DFT results

TM gives Rh$_7$Si (Pmm2) a density of states within about 0.4 eV of the Fermi level of 1.265 states/eV per atom.
TASK predicts that Al substituting for Pb (site 2 of 3) in Pb3Sn2HgTe6 (Pm) (1 in 6) has a density of states within about 0.4 eV of the Fermi level of 0.196 states/eV per atom.
hybrid DFT (HSE06) predicts that P substituting for Bi in BaZn2Bi2 (I4/mmm) (10% P) has a density of states within about 0.4 eV of the Fermi level of 0.217 states/eV per atom.
r2SCAN+SOC predicts that a neutral vacancy on the Ga sublattice (VGa) (4-fold site) in Ga$_3$InAu$_4$Sr$_2$ (P$\bar{4}$m2) (30-atom cell) has a density of states within about 0.4 eV of the Fermi level of 0.437 states/eV per atom.
DFT (PBEsol) predicts that a neutral vacancy on the Sc sublattice (VSc) (next to 6 Ga, 2 In and 6 Sc) in Ga$_5$InSc$_6$ (Immm) (24-atom cell) has a density of states within about 0.4 eV of the Fermi level of 0.629 states/eV per atom.
HISS predicts that an I dopant on a Se site (ISe) (site 3 of 3) in Mo$_3$NbS$_2$Se$_6$ (P$\bar{6}$m2) (1 in 18) has a density of states within about 0.4 eV of the Fermi level of 0.279 states/eV per atom.
HSEsol predicts that TiSn2PtSe8 (P1) has a density of states within about 0.4 eV of the Fermi level of 0.191 states/eV per atom.
hybrid DFT (HSE06) gives a Mn dopant on a Cu site (MnCu) in SnCu$_3$ (P6$_3$/mmc) (1 in 18) a density of states within about 0.4 eV of the Fermi level of 0.233 states/eV per atom, a spin polarisation near the Fermi level of 1.02 %, a net spin moment of the cell of 4.212 μB and a largest spin moment on one atom of 4.312 μB.
BEEF-vdW predicts that AlZn$_2$BaGe (I4mm) has a density of states within about 0.4 eV of the Fermi level of 0.331 states/eV per atom.
DFT (r2SCAN) predicts that Co$_2$B (I4/mmm) has a density of states within about 0.4 eV of the Fermi level of 1.035 states/eV per atom, a spin polarisation near the Fermi level of -72.23 %, a largest spin moment on one atom of 1.127 μB, a Poisson's ratio (Hill average) of 0.394, a longitudinal speed of sound in a polycrystal of 6.457 km/s and a transverse speed of sound in a polycrystal of 2.704 km/s. In experiments on Co2B (I4/mcm), the ordered moment is 0.764 μB (for Co, saturation magnetization).
DFT (PBEsol) gives AlBa$_2$ (I4/mmm) a density of states within about 0.4 eV of the Fermi level of 0.867 states/eV per atom.
DFT (PBEsol) predicts that Ir$_3$Co$_5$RhTi$_3$ (P2/m) (remark: doubtful: two programs disagree under PBEsol) has a density of states within about 0.4 eV of the Fermi level of 1.099 states/eV per atom.
DFT (r2SCAN) gives a neutral Zn-on-Mg antisite (next to 1 Ga, 10 Mg and 1 Zn) in Mg14ZnGa (P-6m2) (48-atom cell) a density of states within about 0.4 eV of the Fermi level of 0.342 states/eV per atom.
MS-PBEl gives a Pb dopant on an Ir site (PbIr) in SnIr (P$\bar{3}$m1) (1 in 18) a density of states within about 0.4 eV of the Fermi level of 0.434 states/eV per atom.
DFT (r2SCAN) predicts that Ca20PbSb11 (Amm2) has a density of states within about 0.4 eV of the Fermi level of 0.247 states/eV per atom.
r2SCAN+D3(BJ) predicts that Ti$_4$HfSe$_5$Te$_5$ (P3m1) has a density of states within about 0.4 eV of the Fermi level of 0.418 states/eV per atom.
DFT (r2SCAN) predicts that an In dopant on a Ge site (InGe) in Co$_2$CaSiGe (I4mm) (11.1% In) has a density of states within about 0.4 eV of the Fermi level of 0.449 states/eV per atom.
DFT (PBEsol) gives neutral N in an interstitial position ($\mathrm{N_{i}}$) in TlPt$_5$P (P4/mmm) (28-atom cell) a density of states within about 0.4 eV of the Fermi level of 0.322 states/eV per atom.
BEEF-vdW predicts that an In dopant on a Ge site (InGe) in Lu$_2$MgGe$_2$ (P4/mbm) (1 in 12) has a density of states within about 0.4 eV of the Fermi level of 0.339 states/eV per atom.
r2SCAN+SOC gives a neutral Pt-on-Sc antisite in Sc3PtGa5 (P-62m) (27-atom cell) a density of states within about 0.4 eV of the Fermi level of 0.347 states/eV per atom.
OFR2 predicts that V2HfTa2C5 (R3m) has a density of states within about 0.4 eV of the Fermi level of 0.373 states/eV per atom.
rVV10 predicts that an As dopant on a S site (AsS) (next to 1 Mo and 2 W) in MoW$_2$SnS$_8$ (Pmm2) (1 in 16) has a density of states within about 0.4 eV of the Fermi level of 0.345 states/eV per atom.
DFT (r2SCAN) gives a neutral Ni antisite on the Cu site (NiCu) in CuNi$_3$O (Pm$\bar{3}$m) (40-atom cell) a density of states within about 0.4 eV of the Fermi level of 0.915 states/eV per atom, a spin polarisation near the Fermi level of -32.54 % and a largest spin moment on one atom of 1.113 μB.
WC gives a Hf dopant on a Ti site (HfTi) in L12 Al$_3$Ti (Pm$\bar{3}$m) (1 in 8) a density of states within about 0.4 eV of the Fermi level of 0.544 states/eV per atom.
hybrid DFT (HSE06) gives a Mn dopant on a vanadium site ($\mathrm{Mn_{V}}$) in W$_2$V (I4/mmm) (1 in 9) a density of states within about 0.4 eV of the Fermi level of 0.327 states/eV per atom.
DFT (r2SCAN) gives GaRu$_2$Y$_5$ (Fmmm) a density of states within about 0.4 eV of the Fermi level of 0.718 states/eV per atom.
DFT-LDA predicts that a P dopant on a C site (PC) in Sc$_5$C (R$\bar{3}$m) (1 in 4) has a density of states within about 0.4 eV of the Fermi level of 1.411 states/eV per atom.
hybrid DFT (HSE06) predicts that Mo substituting for Zr (site 1 of 2) in HfZr2TiN4 (P4mm) (1 in 8) has a density of states within about 0.4 eV of the Fermi level of 0.274 states/eV per atom.
DFT (PBEsol) predicts that neutral Xe in an interstitial position ($\mathrm{Xe_{i}}$) in Zn$_3$PtSc$_3$Si$_2$ (P31m) (27-atom cell) has a density of states within about 0.4 eV of the Fermi level of 0.378 states/eV per atom.
vdW-DF2 gives Co$_6$V$_7$ (R$\bar{3}$m) a density of states within about 0.4 eV of the Fermi level of 1.216 states/eV per atom.
vdW-DF-cx predicts that Mo2Zn9Al3 (P-3m1) has a density of states within about 0.4 eV of the Fermi level of 0.273 states/eV per atom.
hybrid DFT (HSE06) gives a S dopant on a P site (SP) in Pt$_2$YSrP$_2$ (P$\bar{3}$m1) (1 in 8) a density of states within about 0.4 eV of the Fermi level of 0.174 states/eV per atom.